Calculated properties

We ran r2SCAN on Sc₆FeTe₂ (P6̄2m) and found that its atomic volume is 22.0 A^3/atom. We ran r2SCAN on NaFeO₃ (R3̄) and found that its maximum local magnetic moment is 2.31 μ_B, its magnetic polarization J is 0.00 T and its min(E_non-FM) − EFM is -101 meV per magnetic atom. We ran r2SCAN on Rb₂Sn₂O₃ (R3̄m) and found that its magnetic moment per atom is 0.00 μ_B/atom. When CoF2 (P42/mnm) is calculated with r²SCAN+U, the maximum local magnetic moment is 2.64 μ_B, the magnetic polarization J is 0.00 T and the min(E_non-FM) − EFM is -12 meV per magnetic atom. As measured, it has an ordered moment of 2.57 μB (rutile, powder, for Co, neutron diffraction). When Ga₂RuOS₂ (P2₁/c) is calculated with r²SCAN+rVV10, the atomic volume is 17.2 A^3/atom. When Ni₂InGaO₅ (P6₃/mmc) is calculated with r²SCAN+U, the magnetic moment per atom is 0.00 μ_B/atom. We ran PBEsol on BeHf₂O₄ (I4/mmm) and found that its atomic volume is 9.3 A^3/atom. When BaIrO₄ (P1̄) is calculated with r2SCAN, the atomic volume is 16.4 A^3/atom. We ran r2SCAN on LaTiO₂N(100) surface (Pna2₁) and found that its ionization potential is 4.98 eV. When Mg₃GeO₅ (C2/m) is calculated with r2SCAN, the atomic volume is 10.3 A^3/atom. We ran r2SCAN on NpN₂ (Fm3̄m) and found that its atomic volume is 11.9 A^3/atom. As measured, it has a volume of 12.57 Å³/atom (298 K, diffraction). When Au₂RuO₅ (Imma) is calculated with r2SCAN, the magnetic moment per atom is 0.00 μ_B/atom.